Crystal  Space group  System  measured  Theory  Result
CoCu10Ni3  C2  -  -  PBEsol  D_calc 9.379 g/cm³; avg. NN distance rNN 2.478 Å; lattice constant a 4.331 Å; cell length b 17.48 Å; c-axis length 4.331 Å; cell angle beta (conventional cell) 109.9 degrees
S3Ti  P2_1/m  Hf_Ti, 1 out of 8  undoped S3Ti (P21/m): band gap 0.9 eV (77 K, photocurrent spectroscopy)  r2SCAN+D3(BJ)  calculated largest energy gap near the Fermi level 0.601 eV; calculated E_gap (HOMO-LUMO) 0.601 eV
Ag2HgSe4Si  I-42m  (100) surface, 5.8 Å thick layer  -  r2SCAN  specific surface energy 0.38 J m-2
AlGa4N2P3  R3m  (11-20) surface, 3.6 Å thick layer  -  PBEsol  specific surface energy 0.47 J m-2
FrNa2SbS4  I-42m  neutral Na vacancy, 32-atom cell  -  r2SCAN+D3(BJ)  net spin magnetisation per cell 1 μ_B; largest atomic spin magnetic moment 0.089 μ_B
bcc Sr  -  -  Sr (Fm-3m): volume 56.32 Å³/atom (diffraction)  PET-OMAD-S (machine-learned potential)  mean atomic volume 51.1 Å³/atom
HfS2Se2Zr  Cm  nanosheet, 1L  -  vdW-DF3-opt2  calculated lowest direct bandgap 0.784 eV
BrILi2  Cm  (010) surface, 10.8 Å thick layer  -  HISS  IP 7.63 eV
AgCoH6K2  P-3m1  -  -  PBEsol  formation energy from the elements -0.22 eV per atom
Na3NbS2Se2  Fmm2  Bi_Se, 1 out of 8  -  r2SCAN  net spin magnetisation per cell 0.999 μ_B; largest atomic spin magnetic moment 0.347 μ_B
AsGa2In2N3  Cm  (010) surface, 6.8 Å thick layer  -  PBEsol  avg. NN distance rNN 2.016 Å; slab thickness d between the centres of the outermost atoms 6.655 Å; minimum interatomic distance 1.863 Å
Al3NbRh2  -  (110)-oriented film, ca. 8 Å thick, in the ordered crystal's own setting, outermost Al sites occupied by Cu  -  HSE06  WF 4.45 eV